Computed values

Al<sub>2</sub>InTi<sub>7</sub>B<sub>8</sub>Sb (P3m1, #156) / r²SCAN / formation energy from the elements -0.80 eV/atom
barium iridium oxide Ba<sub>3</sub>Ir<sub>2</sub>O<sub>9</sub> (R-3m, #166) / r²SCAN / maximum on-site magnetic moment 0.92 μ_B / J<sub>s</sub> 0.00 T / E(lowest non-FM order) − E(FM) -139 meV per magnetic atom
Al<sub>2</sub>Ga<sub>3</sub>Zn<sub>3</sub>CdCsTe<sub>3</sub>Se<sub>9</sub> (P1, #1) / derived from HSE06, and from the study of doping limits (r2SCAN+rVV10, against HSE06's band edges) / energy difference between the n-type and p-type doping limits 0.58 eV
rhodium indium antimonide Rh<sub>2</sub>In<sub>3</sub>Sb (Pn-3m, #224), (100) surface / RPA, on RPBE's structures / adsorption energy of CO in the random phase approximation -1.37 eV
Rh-Cu-In compound Rh<sub>4</sub>CuIn<sub>5</sub> (P4/m, #83), (121) surface / r2SCAN+rVV10 / surface energy 1.34 J m-2
magnesium beryllium tin telluride Mg<sub>3</sub>Be<sub>8</sub>SnTe<sub>12</sub> (P1, #1) / HSEsol / magnetic moment 0.00 μB per atom
InTe (R3m) / QSGW with the vertex / bandgap E<sub>g</sub> (QSGW + vertex) 1.22 eV / lowest direct QP bandgap (QSGW incl. vertex correction) 1.22 eV [expt.: InTe (I4/mcm): band gap = 0.22 eV (polycrystal, optical absorption); InTe (tetragonal TlSe-type, I4/mcm): band gap = 0.4 eV (77 K, scanning tunnelling spectroscopy)]
scandium indium aluminum oxide ScInAl<sub>2</sub>O<sub>6</sub> (P2/m, #10), (100) surface / the study of adsorption in HSE06 (starting from r2SCAN's structures) / hybrid-DFT (HSE06) adsorption energy for *F 1.77 eV
AcCdAsSe (Pmmn), neutral Se vacancy, Se-rich / r2SCAN+rVV10 / formation enthalpy 4.34 eV
titanium vanadium carbide Ti<sub>2</sub>V<sub>4</sub>C<sub>5</sub> (P2/m, #10), Cu at infinite dilution / r²SCAN / enthalpy of dissolution per Cu atom 2.13 eV / ΔH<sub>sol</sub>(Cu) at saturation 2.13 eV / ΔV<sub>rel</sub>(Cu) 9.7 Å3 / heat of solution at saturation minus that from the element 0.00 eV
HfCa<sub>2</sub>P<sub>2</sub>Se (P-3m1, #164) / rev-vdW-DF2 / ρ<sub>calc</sub> 5.01 g cm⁻³ / energy relative to the most stable decomposition products 38 meV/atom / Fermi-level density of states 0.08 per eV per atom
RhVO4 (Cmcm) / r²SCAN / magnetic moment 0.00 μB per atom
InAl2N3 (P42/mnm) / r²SCAN / formation energy from the elements -1.07 eV/atom
LiKSi<sub>10</sub>O<sub>21</sub> (P2/c, #13) / r²SCAN / formation energy from the elements -2.92 eV/atom
zirconium tungsten nitride Zr<sub>15</sub>WN<sub>16</sub> (P-6m2, #187) / r²SCAN / calculated VBM–CBM gap 0.00 eV
CrAsO<sub>4</sub> (chromic arsenate) (Cmcm, #63) / r²SCAN / mean atomic volume 11.1 Å3/atom
MoGaAl (I41/amd), (112) surface / r²SCAN / surface energy 2.18 J m-2
ReAu5Bi3Sb3As6 (P-3), (10-11) surface / the study of adsorption in HSE06+D4 (starting from r2SCAN's structures) / HSE06-D4 adsorption energy of COOH -0.77 eV
V-Tc compound V<sub>3</sub>Tc<sub>2</sub> (I4/mmm, #139), (001) surface / r²SCAN / electron work function 3.91 eV
strontium palladium telluride SrPdTe (P2<sub>1</sub>3, #198) / r²SCAN / formation energy from the elements -1.18 eV/atom
rubidium silver terbium chloride Rb<sub>2</sub>AgTbCl<sub>6</sub> (R-3, #148), spin-restricted / r2SCAN+rVV10 / formation energy from the elements -2.17 eV/atom
Sr5N3 (C2/m) / r2SCAN+rVV10 / ρ<sub>calc</sub> 3.86 g cm⁻³ / cohesive energy per atom 3.69 eV/atom / Fermi-level density of states 0.205 per eV per atom
titanium aluminum tin boride Ti<sub>3</sub>AlSnB<sub>3</sub> (P-6m2, #187) / GGA-PBEsol / ρ<sub>calc</sub> 5.18 g cm⁻³ / energy relative to the most stable decomposition products 63 meV/atom / Fermi-level density of states 0.29 per eV per atom
Ca6Sc15Th2HfO32 (Pm), (10-1) surface / r²SCAN / surface energy 1.21 J m-2